InBiSnTe₄, freestanding sheet, +1.5% biaxial strain in its plane; TPSS (remark: doubtful); CBM depth below vacuum 4.59 eV
orthorhombic NbTiSi₄ (space group Amm2, no. 38); DFT-LDA; density of states N(E) averaged over approximately EF ± 0.2 eV 0.408 states/eV per atom
trigonal ordered W₀.₅Mo₀.₅S₀.₂₅Se₁.₇₅ (space group P3m1, no. 156), -2.4% biaxial strain in the (0001) plane; optB88-vdW; calculated band gap Eg 0.62 eV
MoSTe, freestanding sheet; rev-vdW-DF2 (remark: doubtful); ionisation energy 6.00 eV
trigonal ordered Ge₀.₈₇₅Si₀.₁₂₅ (space group P3m1, no. 156); r2SCAN0; calculated direct gap Eg,dir 1.418 eV
tetragonal Pt₃FeCo₄ (space group I4/mmm, no. 139), +1% biaxial strain in the (001) plane; PET-OMat-S (machine-learned potential); E_strained − E_unstrained 2.153 meV per atom; average in-plane normal stress (+ tensile, − compressive) 2.601 GPa
tetragonal ReNiCa₃Se₇ (space group I4mm, no. 107), at 4.5 GPa; DFT (PBE); density of states N(E) averaged over approximately EF ± 0.4 eV 0.538 states/eV per atom
tetragonal AlGa₂Bi₂N₅ (space group I4̄m2, no. 119); DFT (PBE); atomic volume 15.1 Å^3/atom
orthorhombic In₃SbBi₂ (space group Pmm2, no. 25), -2% biaxial strain in the (001) plane; PBE+D3; average in-plane normal stress (+ tensile, − compressive) -1.114 GPa
trigonal Hg₃Se₂Te (space group P3m1, no. 156); DFT-LDA (remark: doubtful: it includes the strain energy of another functional's geometry); formation energy -0.17 eV/atom
rock-salt mercury(II) telluride (space group Fm3̄m, no. 225); r2SCAN+rVV10; atomic volume 27.8 Å^3/atom; vs experiment: HgTe (F-43m): volume 33.50 Å³/atom (diffraction)
t-tellurium; DFT-LDA; polycrystalline shear modulus in the Voigt-Reuss-Hill approximation 24.57 GPa; VRH Young's modulus 61.06 GPa; elastic stiffness c11 59.00 GPa; elastic stiffness c12 15.41 GPa; elastic stiffness c13 35.32 GPa; elastic stiffness c33 86.53 GPa; vs experiment: shear modulus 16.7 GPa (A8), Young's modulus 41 GPa, C11 32.7 GPa (trigonal, single crystal), C12 8.6 GPa (trigonal, single crystal), C13 26 GPa, C33 72.2 GPa (trigonal, adiabatic)
NbTaPdSe₆, freestanding sheet; DFT (r2SCAN); vacuum work function 5.19 eV
monoclinic PtSnSe₄ (space group P2/m, no. 10); DFT (r2SCAN) (remark: doubtful); density of states N(E) averaged over approximately EF ± 0.2 eV 0.053 states/eV per atom
GeInSb3Te7 (space group P3m1); rev-vdW-DF2; density 6.384 g/cm³; nearest-neighbor distance averaged over all atoms 3.007 angstrom; cell length a 4.299 angstrom; unit-cell edge length c 23.50 angstrom; mean distance d_avg of the 6 nearest atoms from the In site 3.031 angstrom
rhombohedral AlGa₅As₃Sb₃ (space group R3, no. 146); PET-OMat-S (machine-learned potential); atomic volume 27.0 Å^3/atom
orthorhombic Ti₂PbBaO₆ (space group Pmm2, no. 25), +0.8% biaxial strain in the (010) plane; hybrid DFT (HSE06); calculated band gap Eg 3.29 eV
NiAl2 (space group Immm), +2.4% shear strain between [010] and [001]; DFT (PBE); nearest-neighbor distance averaged over all atoms 2.543 angstrom; smallest first-neighbour distance of nickel 2.559 angstrom; longest Ni–neighbour distance in the first coordination sphere 2.730 angstrom
SnSi4Ge5 (space group Cm), +2.4% uniaxial strain along [001], other dimensions held; GFN1-xTB (tight binding); calculated band gap Eg 0.31 eV
orthorhombic SiO₂ (silicon(IV) oxide) (space group Cmcm, no. 63); DFT (PBEsol) (remark: doubtful); reciprocal of the direction-averaged inverse hole effective mass 1.935 m0
rhombohedral ordered Sn₂.₅Ge₀.₅C₂ (space group R3m, no. 160), at 5 GPa; DFT-LDA; atomic volume 16.4 Å^3/atom
trigonal AlGaAuP₃ (space group P3m1, no. 156); PET-OMat-S (machine-learned potential); atomic volume 21.1 Å^3/atom
monoclinic NiPd₂RuSi₈ (space group Cm, no. 8); DFT (PBE); calculated band gap Eg 0.00 eV
hexagonal InP₂N₃ (space group P6/mmm, no. 191); rev-vdW-DF2; atomic volume 13.1 Å^3/atom
Pb2CdSn2Te5 (space group P4mm); SCAN (remark: doubtful: it includes the strain energy of another functional's geometry); formation energy -0.14 eV/atom
cubic InAgPdCu (space group F4̄3m, no. 216); MACE-MPA-0 (machine-learned potential); formation energy -0.17 eV/atom
Hg2TeS (space group P-4m2); DFT (PBE); density 7.330 g/cm³; nearest-neighbor distance averaged over all atoms 2.698 angstrom; cell length a 4.484 angstrom; unit-cell edge length c 6.321 angstrom; mean distance d_avg of the 4 nearest atoms from the Hg site 2.746 angstrom
trigonal AlGa₅N₆ (space group P3m1, no. 156); HSE06@PBE; calculated band gap Eg 3.46 eV
hexagonal Co₂La₂I (space group P6̄m2, no. 187); DFT (PBE) (remark: without LO-TO splitting); highest phonon wavenumber at q = 0 (without LO–TO splitting) 258 cm^-1
RhPt (space group R-3m); DFT (PBE); density of states N(E) averaged over approximately EF ± 0.2 eV 1.613 states/eV per atom; avg. Fermi velocity vF 4.467 10⁵ m/s
tetragonal CaNa₂OF₂ (space group P4/mmm, no. 123); DFT (PBEsol); calculated band gap Eg 2.18 eV
orthorhombic BiCuBr₄ (space group Cmmm, no. 65); rVV10+U (remark: doubtful); reciprocal of the direction-averaged inverse hole effective mass 1.177 m0